1. SrC₂-II, under uniaxial strain of -3% in the [001] direction: rSCAN (remark: doubtful) hole mass (harmonic mean over directions) 3.498 m_e
2. chalcopyrite CuBS₂, (001) in-plane biaxial strain of -0.5%: DFT-PBEsol volume 13.7 Å³/atom
3. tetragonal Sn₂CaPbO₆ in P4/mmm, #123: DFT-PBE volume 13.7 Å³/atom
4. trigonal ZrWS₂Se₂ in P3m1, #156: rev-vdW-DF2 (remark: doubtful) density of states within about 0.2 eV of the Fermi level 0.194 states/eV per atom
5. tetragonal TiHfPb₂O₆ in I4mm, #107: DFT-PBE (remark: doubtful) mean electron effective mass 0.86 m_e
6. rhombohedral CrSrI₆O₁₈ in R3, #146: DFT-r2SCAN net magnetic moment 0.08 μB/atom
7. fcc Pt: DFT-PBE elastic constant C44 60.21 GPa, Poisson's ratio (Hill average) 0.401, longitudinal speed of sound in a polycrystal 3.928 km/s, transverse speed of sound in a polycrystal 1.597 km/s, elastic Debye temperature 215.3 K; vs measured: C44 76.5 GPa (fcc), Poisson's ratio 0.38 (polycrystal, 295 K), longitudinal speed of sound 3.96 km/s (298 K), transverse speed of sound 1730 m/s (293 K), Debye temperature 225 K (fcc, 298 K)
8. Ga₂TeSe, free-standing 2D crystal, +2% in-plane uniaxial strain perpendicular to the shortest lattice vector, other dimensions fixed: SevenNet-l3i5+D3(BJ) (machine-learned potential) energy relative to the unstrained cell 1.861 meV/atom, uniaxial stress, positive in tension 0.890 N/m
9. FeCo in Pm-3m: DFT-PBE volume 11.6 Å³/atom; vs measured: volume 11.66 Å³/atom (diffraction)
10. trigonal Ge₂NbSbTe₅ in P3m1, #156: rev-vdW-DF2 density of states within about 0.2 eV of the Fermi level 0.659 states/eV per atom
11. trigonal AlGaN₂ in P3m1, #156, under uniaxial strain of -2% in the [11̄00] direction: AM05 mean electron effective mass 0.23 m_e
12. monoclinic Nb₂TaCN₂ in C2, #5, (100) in-plane biaxial strain of +2.4%: DFT (LDA) volume 11.0 Å³/atom
13. AgCd2FeTe4 in Cm, +1% biaxial strain in the (001) plane: DFT-PBE volume 33.2 Å³/atom
14. trigonal GaIn₃Se₄ in P3m1, #156: PBE+D3(BJ) elastic constant C13 11.34 GPa, elastic constant C33 37.56 GPa, elastic constant C44 8.52 GPa
15. B2 AuMg: DFT-PBEsol density of states within about 0.2 eV of the Fermi level 0.282 states/eV per atom, mean Fermi velocity 13.43 10⁵ m/s
16. rhombohedral AlInO₃ in R32, #155, (112̄0) in-plane biaxial strain of +0.8%: MACE-MPA-0 (machine-learned potential) volume 10.9 Å³/atom
17. pyrochlore Lu2Hf2O7 in Fd-3m: DFT-PBEsol Poisson's ratio (Hill average) 0.268, longitudinal speed of sound in a polycrystal 5.680 km/s, transverse speed of sound in a polycrystal 3.199 km/s, elastic Debye temperature 459.7 K
18. trigonal Al₂Ga₂Se₃S in P3m1, #156: HSE06@PBE computed smallest direct gap 2.384 eV
19. orthorhombic CuNiHf₂ in Amm2, #38, (010) in-plane biaxial strain of +1.6%: DFT-PBEsol mean Fermi velocity 2.143 10⁵ m/s, energy relative to the unstrained cell 5.041 meV/atom
20. hexagonal Co₂YSi in P6₃/mmc, #194: DFT-PBE lattice constant a 5.201 Å, lattice constant c 14.80 Å
21. Ca3TiCAs2 in P-6m2: DFT-PBEsol lattice constant a 3.742 Å, lattice constant c 12.88 Å, density 3.507 g/cm³, mean distance to the nearest neighbour 2.597 Å
22. monoclinic W₃Ti₃C₅ in Cm, #8: PET-OMat-S (machine-learned potential) formation energy -0.52 eV/atom
23. tetragonal AgLi₄F₅ in I4/mmm, #139: DFT-PBE density 3.454 g/cm³, mean distance to the nearest neighbour 1.965 Å, lattice constant a 3.185 Å, lattice constant c 21.86 Å, mean distance from the F site to its 6 nearest neighbours 2.230 Å
24. hexagonal AlBaSi in P6̄m2, #187, (0001) in-plane biaxial strain of -0.5%: PET-OMAD-S (machine-learned potential) (remark: without LO-TO splitting) highest zone-center phonon frequency 413 cm-1
25. Ge3HfSn2S9 in Cmmm: DFT-PBEsol (remark: doubtful) density of states within about 0.4 eV of the Fermi level 0.360 states/eV per atom
26. orthorhombic Sn₂NiAu₂Pd₃ in Pmm2, #25: SevenNet-0 (machine-learned potential) shear modulus (Hill average) 8.19 GPa, Young's modulus (Hill average) 24.08 GPa, Poisson's ratio (Hill average) 0.471, longitudinal speed of sound in a polycrystal 3.444 km/s, transverse speed of sound in a polycrystal 0.812 km/s, elastic Debye temperature 107.7 K
27. hexagonal ZrWS₂Te₂ in P6̄m2, #187: PBE+D3(BJ) formation energy -0.79 eV/atom
28. trigonal Sn₂S₃Se in P3m1, #156, (0001) in-plane biaxial strain of -0.75%: PBE+D3(BJ) computed band gap 0.45 eV
29. cubic GaMnNi₂ in Fm3̄m, #225, (001) in-plane biaxial strain of -1%: DFT-PBE volume 12.3 Å³/atom
30. MoTe₄Br, free-standing 2D crystal: SevenNet-0 (machine-learned potential) (remark: without LO-TO splitting) highest zone-center phonon frequency 204 cm-1
31. tetragonal In₄P₂AsSb in P4̄m2, #115, (001) in-plane biaxial strain of -0.75%: DFT-PBEsol strain normal to the (001) plane 0.824 %
32. BaGeO2S in P4/mmm, on the lattice of BaTiO2S: DFT-PBE (remark: doubtful) density of states within about 0.2 eV of the Fermi level 0.241 states/eV per atom